According to r²SCAN, antifluorite potassium monoxide(110) (slab thickness = 4.5 Å) has an electron affinity (EA) of 1.06 eV.
According to GGA-PBEsol, palladium on the titanium site in rutile titania (1 of 8 replaced) has an a-axis length of 4.593 angstrom, a c lattice constant of 2.956 angstrom, an average bond length at the dopant site (6 nearest neighbors) of 1.987 angstrom and a per-atom volume change ΔV/V0 of 0.380 %.
At the PBE+D3(BJ) level, a sheet of MoSSe [P63mc] (3 layers) (remark: doubtful) shows an electron affinity (EA) of 3.59 eV.
At the PET-OMat-S (machine-learned potential) level, the (100) surface of orthorhombic Cu2GeSe3 [Imm2] (10.1 Å film) shows a surface energy σ of 0.28 J/m2.
At the GGA-PBEsol level, a neutral vacancy on the tungsten sublattice in tungsten hemiboride [I4/mcm] (in the boron-rich limit, using a cell of 24 atoms) shows an E_f of 2.41 eV.
At the PBE+D3(BJ) level, zinc orthogermanate(110) [I-42d] (slab thickness = 12.6 Å) shows a valence band maximum below the vacuum level of 7.47 eV.
At the GGA-PBE level, the (001) surface of Ag2Al3 [C2/m] (15.0 Å film) shows an average DOS within approximately ±0.2 eV of the Fermi level of 0.403 states/eV per atom.
According to GGA-PBEsol, Eu3Zn6AsP5 [P31m] has an E_f of -0.75 eV/atom.
According to r²SCAN, Hf2N2Se(10-11) [P-3m1] (slab thickness = 5.6 Å) has a computed E_gap of 0.00 eV.
At the rev-vdW-DF2 level, Mn2P2As3Br2Cl [Cm] shows an E_f of -0.25 eV/atom.
At the GGA-PBEsol level, bismuth antimonide [R3m] shows an a-axis length of 4.437 angstrom and a c lattice constant of 11.32 angstrom.
According to GGA-PBEsol, selenium on the phosphorus site (next to 4 B) in B3AlP4 [P-4m2] (dopant: Se, 6.25%) has an a-axis length of 3.343 angstrom, a c lattice constant of 9.778 angstrom, an average bond length at the dopant site (4 nearest neighbors) of 2.136 angstrom and a per-atom volume change ΔV/V0 of 1.041 %.
At the r2SCAN+rVV10 level, a two-dimensional structure of Pt3SSe5 [R3] (2 layers thick) (remark: doubtful) shows a valence band maximum below the vacuum level of 5.34 eV.
According to GGA-PBE, sapphire (aluminium oxide) (remark: doubtful: it includes the strain energy of another functional's geometry) has an E_f of -2.98 eV/atom. As measured, it has a formation enthalpy of -1675.7 kJ/mol (corundum, 298 K, internally consistent dataset, optimised value).
At the optB88-vdW level, Hf2Ti2AuZn [Cm] (remark: doubtful: it includes the strain energy of another functional's geometry) shows an E_f of -0.29 eV/atom.
At the r²SCAN level, arsenic on the sulfur site (site 1 of 2) in Cd3SSe2 [Cm] (1 of 6 replaced) shows an a-axis length of 15.77 angstrom, a lattice parameter b of 4.313 angstrom, a c lattice constant of 10.22 angstrom, an average bond length at the dopant site (4 nearest neighbors) of 2.629 angstrom and a per-atom volume change ΔV/V0 of 0.678 %.
According to rev-vdW-DF2, a two-dimensional structure of CuSn3O4 [I4mm] (2 layers thick) has an average DOS within approximately ±0.2 eV of the Fermi level of 0.249 states/eV per atom, a spin polarization near EF of 12.59 % and a highest spin magnetic moment among all atomic sites of 0.283 μB.
At the GGA-PBE level, rutile stannic oxide(100) [P4_2/mnm] (slab thickness = 12.0 Å) shows an electron affinity (EA) of 6.62 eV. In experiments on SnO2 (P42/mnm), the electron affinity is 4.8 eV.
At the RPBE level, hafnium on the zirconium site in Zr3C2 [R-3c] (dopant: Hf, 16.7%) shows an average DOS within approximately ±0.4 eV of the Fermi level of 0.581 states/eV per atom.
According to GGA-PBEsol, PdCu2O4 [C2/c] has an a-axis length of 7.536 angstrom, a lattice parameter b of 10.09 angstrom and a c lattice constant of 5.331 angstrom.
At the PET-MAD-S 1.6 (machine-learned potential) level, HfTi3Si8 [Amm2] shows a Voigt–Reuss–Hill shear modulus of 98.26 GPa, a polycrystalline Young's modulus (Hill) of 236.3 GPa and a VRH Poisson's ratio of 0.202.
At the MACE-MPA-0+D3(BJ) (machine-learned potential) level, HfZrTiGeO8 [I-4] shows a mean atomic volume of 10.7 Å³ per atom.
According to GGA-PBE, Ga4Sb3As [P-43m] has an average DOS within approximately ±0.4 eV of the Fermi level of 0.045 states/eV per atom, a Voigt–Reuss–Hill shear modulus of 30.83 GPa, a polycrystalline Young's modulus (Hill) of 76.23 GPa and an energy of mixing ΔE_mix (reference states: GaSb and GaAs, both in space group F-43m) of 21.25 meV atom⁻¹.
According to r2SCAN0, zirconium on the gallium site in Al3GaO6 [R3] (1 of 4 replaced) (remark: doubtful: the moment doesn't fit the electron count, so bands are partly filled on this k-mesh) has a computed largest spacing between adjacent energy levels near the Fermi level of 7.137 eV, a computed energy gap between occupied and unoccupied states of 0.000 eV, a total spin magnetic moment of the cell of 0.750 μB and a highest spin magnetic moment among all atomic sites of 0.280 μB. Experiment gives Al3GaO6 (alloy, R-3c) a band gap of 7.88 eV (film, XPS energy-loss onset).
At the PET-OMat-S (machine-learned potential) level, a neutral vacancy on the selenium sublattice in Cd2SeTe [R3m] (28-atom cell, chemical potentials of the pure elements) shows an E_f of 2.65 eV.
According to GGA-PBEsol, Cd2Sn2Hg4Te7S [I4/mmm] (remark: doubtful: the cell and its end members may not have kept one structure) has an energy of mixing ΔE_mix (reference states: CdSnHg2Te4 and CdSnHg2S4, both in space group P4/mmm) of 21.07 meV atom⁻¹.
According to GGA-PBEsol, the (100) surface of epsilon-Cu3Sn [Pmmn] (4.3 Å film) has an average DOS within approximately ±0.2 eV of the Fermi level of 0.515 states/eV per atom.
According to GGA-PBE, neutral tantalum on the niobium site in TaNbN2 [P-6m2] (36-atom supercell) has an average DOS within approximately ±0.4 eV of the Fermi level of 0.082 states/eV per atom.
At the GGA-PBEsol level, the (001) surface of NbIrSi [Pnma] (7.3 Å film) shows a mean nearest-neighbor separation of 2.465 angstrom, an extent of the slab's atomic coordinates along the surface normal of 5.709 angstrom and a closest atom–atom distance of 2.356 angstrom.
At the revPBE+D3(BJ) level, a sheet of In6Se3Te2S [Cm] (1 layer) (remark: doubtful: it includes the strain energy of another functional's geometry) shows an E_f of -0.31 eV/atom.
At the HSE06@PBE level, a two-dimensional structure of germanium monophosphide [C2/m] (2 layers thick) shows an electron affinity (EA) of 3.90 eV.
At the r²SCAN level, a neutral lattice vacancy in fcc palladium (27-atom cell, chemical potentials of the pure elements) shows an E_f of 1.29 eV. When Pd (Fm-3m) is measured, the vacancy formation energy is 1.85 eV (by positron annihilation).